Calculated properties

Q: What does rev-vdW-DF2 give for Ca2MgSi2O7 in P-421m?
A: The isotropic shear modulus is 38.5 GPa, the Young's modulus of a randomly oriented polycrystal is 101 GPa, the Poisson's ratio (polycrystalline average) is 0.316, the second-order elastic constant C11 is 150 GPa, the second-order elastic constant C12 is 84.2 GPa and the second-order elastic constant C13 is 51.2 GPa.
Experimentally, Ca2MgSi2O7 (P-421m) has a C11 of 175 GPa (295 K, piezoelectric resonance) and a C13 of 66 GPa (295 K, piezoelectric resonance).

Task: estimate the vdW-DF-cx result for hexagonal close-packed osmium.
Answer: isotropic shear modulus 278 GPa, Young's modulus of a randomly oriented polycrystal 686 GPa, Poisson's ratio (polycrystalline average) 0.234, second-order elastic constant C11 784 GPa, second-order elastic constant C12 240 GPa and second-order elastic constant C13 235 GPa
In experiments on it, the shear modulus is 275.2 GPa (single crystal, Hill average of measured single-crystal constants), the Young's modulus is 675.2 GPa (single crystal, Hill average of measured single-crystal constants), the Poisson's ratio is 0.25 (hcp, 298 K, annealed), the C11 is 749.5 GPa (single crystal, 300 K), the C12 is 229.9 GPa (single crystal, 300 K) and the C13 is 217.8 GPa (single crystal, 300 K).